1. ScLuC$_3$N$_6$ in R3: GGA-PBEsol V/N 14.2 Å^3/atom
2. Cd$_2$ZnTe$_3$ in Cmc2$_1$: HSE V/N 33.1 Å^3/atom
3. ordered YTe$_{0.5}$Se$_{0.5}$ in P4mm: PET-OMAD-S (machine-learned potential) (remark: doubtful) V/N 25.7 Å^3/atom
4. SnPtTe in Pca2$_1$: GGA-PBEsol V/N 22.8 Å^3/atom
5. Hf$_2$LaKO$_6$ in C2/m: MACE-MPA-0+D3(BJ) (machine-learned potential) V/N 18.8 Å^3/atom
6. ordered Mg$_{0.1}$Cd$_{0.1}$Hg$_{0.8}$S$_{0.8}$Se$_{0.2}$ in C2: MACE-MPA-0 (machine-learned potential) V/N 27.4 Å^3/atom
7. HfTe$_3$Se in Ama2: r²SCAN V/N 30.5 Å^3/atom
8. B$_5$N$_4$P in I$\bar{4}$m2: PET-OMat-S (machine-learned potential) V/N 6.9 Å^3/atom
9. AlAgTe$_2$ in Pmn2$_1$: SevenNet-0 (machine-learned potential) V/N 31.9 Å^3/atom; vs experiment: AlAgTe2 (I-42d): volume 29.31 Å³/atom (diffraction)
10. CdCu$_2$GeS$_3$Se in Cm: r²SCAN V/N 20.5 Å^3/atom
11. ScSrAs in P4/nmm: r²SCAN V/N 29.8 Å^3/atom
12. Cs$_2$TeCl$_4$Br$_2$ in I4/mmm: SevenNet-l3i5 (machine-learned potential) V/N 37.2 Å^3/atom
13. In$_3$Hg$_2$Li$_3$Se$_8$ in P$\bar{4}$: vdW-DF2 V/N 29.6 Å^3/atom
14. Zn2Hg2TeSe3 in Cm: HISS V/N 27.1 Å^3/atom
15. MgRh2Si in Fm-3m: r²SCAN V/N 13.2 Å^3/atom
16. CoUSrBaO$_6$ in F$\bar{4}$3m: GGA-PBEsol (remark: doubtful) V/N 13.8 Å^3/atom
17. ZnAu$_4$Ge in Fddd: GGA-PBEsol V/N 17.4 Å^3/atom
18. PbSnGeBr$_6$ in P312: rev-vdW-DF2 V/N 33.0 Å^3/atom
19. M'-TaLuO$_4$ in P2/c: GGA-PBEsol V/N 11.8 Å^3/atom; vs experiment: volume 11.92 Å³/atom (diffraction)
20. Pt$_2$CoSi$_3$ in P2$_1$/m: PET-OMat-S (machine-learned potential) V/N 13.7 Å^3/atom
21. HfBe$_2$ in P6/mmm: r²SCAN V/N 13.0 Å^3/atom
22. FeMn$_2$GeN in I4/mcm: BEEF-vdW (remark: doubtful: a missing or small moment may come from starting with too little spin, or none) V/N 10.6 Å^3/atom
23. ordered BaZn$_{0.25}$Cd$_{0.75}$OS in Cm: SevenNet-0+D3(BJ) (machine-learned potential) V/N 23.5 Å^3/atom
24. MgTi in P4/nmm: r²SCAN V/N 19.4 Å^3/atom